Calculated properties

1. indium antimonide-IV (Cmcm), +1.2% axial strain in the [001] direction: r²SCAN-L density of states within about 0.4 eV of the Fermi energy 0.408 states/eV per atom, E_strained − E_unstrained -0.398 meV/atom, uniaxial normal stress (compression negative) 0.335 GPa
2. anticotunnite lithium oxide: PBEsol energy relative to the Fm-3m phase 78.39 meV/atom
3. cubic lithium antimonide: HSE06 computed energy gap 1.2 eV [experiment: band gap = 1.25 eV (β)]
4. LiC2O2 (C2/m), -1% biaxial strain in the (010) plane: HSE06 largest O–ligand distance in the first coordination shell 1.249 Å, strain component in the direction normal to (010) 0.507 %
5. Zn2Pb4Se5Te (P-3m1): BEEF-vdW formation energy -0.5 eV/atom
6. RhCuScSi2 (I-4m2): SevenNet-l3i5 (machine-learned potential) formation energy -0.8 eV/atom
7. CaBaSb (P4/nmm): PBEsol polycrystalline shear modulus in the Voigt-Reuss-Hill approximation 7.35 GPa, Young's modulus E in the Hill approximation 20.39 GPa, C11 46.25 GPa, C12 20.65 GPa, C13 21.03 GPa, C33 55.45 GPa
8. NiAs-type vanadium monosulfide: PBEsol density of states within about 0.2 eV of the Fermi energy 0.710 states/eV per atom, mean Fermi velocity ⟨vF⟩ 3.792 10⁵ m/s
9. InNa2SbIBr5 (P1): r2SCAN avg. distance from Br to its 4 NNs 3.035 Å
10. NaSnBr3 (Cmc21), +1.5% biaxial strain in the (010) plane: r²SCAN+rVV10 (remark: without LO-TO splitting) highest optical phonon frequency at Γ 187 cm-1
11. Al4CdAs4S (R3m), biaxially strained by +1% in the (10-10) plane, cell otherwise fixed: PBEsol frequency of the lowest Γ-point optical mode (negative values denote imaginary frequencies) 40.97 cm-1
12. ThCaRbCsSe4 (P2/m): PBEsol average electronic part of the relative permittivity 5.190, zero-frequency electronic refractive index (directional average) 2.278
13. body-centered cubic tantalum: vdW-DF3-opt2 average volume per atom 18 Å^3/atom [experiment: volume = 18.06 Å³/atom (diffraction)]
14. PtAgC4N4 (Cmcm): LDA (remark: doubtful: it includes the strain energy of another functional's geometry) formation energy 0.5 eV/atom
15. Cd3Mg2Se2Te3 (Imm2), at a pressure of 2 GPa: PBEsol average volume per atom 30 Å^3/atom
16. LiSiNO (Pmmn): GW (G0W0@HSE06) computed energy gap 6.5 eV
17. rutile-type ruthenium dioxide, sheared by +3.38% between the [100] and [001] axes: PBEsol λep 0.873, mean free path le of conduction electrons at 300 K 4.323 nm
18. VTaNbIr (F-43m): optB88-vdW (remark: doubtful) mean Fermi velocity ⟨vF⟩ 2.730 10⁵ m/s
19. AuGePSe (R3m): OFR2 average volume per atom 23 Å^3/atom
20. RbC2N2Br (C2/m), under biaxial strain of -0.75% in the (001) plane: EV93 computed energy gap 5.5 eV
21. Ir4Fe (I4/m): r2SCAN (remark: not the ground state) average volume per atom 14 Å^3/atom
22. HfZrMoAu (F-43m): PBEsol+DMFT maximum long-time d-shell magnetic moment in the paramagnetic phase 0.000 μ_B, largest instantaneous d-shell magnetic moment 1.672 μ_B, quasiparticle mass enhancement 1.028
23. WSc6O12 (R-3): SevenNet-0 (machine-learned potential) frequency of the lowest Γ-point optical mode (negative values denote imaginary frequencies) 134.0 cm-1
24. Mo2HfTi2 (R-3m): r2SCAN average volume per atom 17 Å^3/atom